We ran revPBE on trigonal As1 Ga5 In1 P5 (P3m1, No. 156) (-1% [0001] uniaxial strain) and found that its volume is 23 Å³/atom.

When trigonal InGaAlP3 (indium gallium aluminum phosphide) (P3m1, No. 156) is calculated with PET-OMAD-S (machine-learned potential), the lowest optical phonon at the zone centre (negative if imaginary) is 54.01 cm⁻¹.

Experimentally, Si (diamond, Fd-3m) has a highest zone-centre phonon of 520.2 cm⁻¹ (single crystal, 298 K, Raman scattering). When open-framework Si (Si24) (Cmcm) is calculated with PBE (remark: without LO-TO splitting), the highest zone-center phonon is 518 cm-1.

When InGaP2 (P3m1) is calculated with PBE, the density is 4.332 g/cm³, the mean distance to the nearest neighbour is 2.450 Å, the lattice constant a is 4.042 Å, the lattice constant c is 13.36 Å and the mean distance from the P site to its 4 nearest neighbours is 2.486 Å.

In experiments on Sr2TiO4 (I4/mmm), the volume is 13.58 Å³/atom (diffraction). We ran PET-MAD-S 1.6+D3(BJ) (machine-learned potential) on Ruddlesden-Popper strontium orthotitanate (I4/mmm, No. 139) and found that its volume is 13 Å³/atom.

When hexagonal Ta2Al3C4 (tantalum aluminum carbide) (P6_3/mmc, No. 194) is calculated with PBE, the formation energy is -0.3 eV/atom.

When rhombohedral BaAl2SnO6 (barium aluminum tin oxide) (R32, No. 155) (under 4.5 GPa) is calculated with PET-OMAD-S+D3(BJ) (machine-learned potential), the volume is 11 Å³/atom.

When trigonal As1 Ga2 N1 (P3m1, No. 156) is calculated with r²SCAN, the density is 5.676 g/cm³, the mean distance to the nearest neighbour is 2.116 Å, the lattice constant a is 3.603 Å, the lattice constant c is 11.89 Å and the mean distance from the As site to its 4 nearest neighbours is 2.357 Å.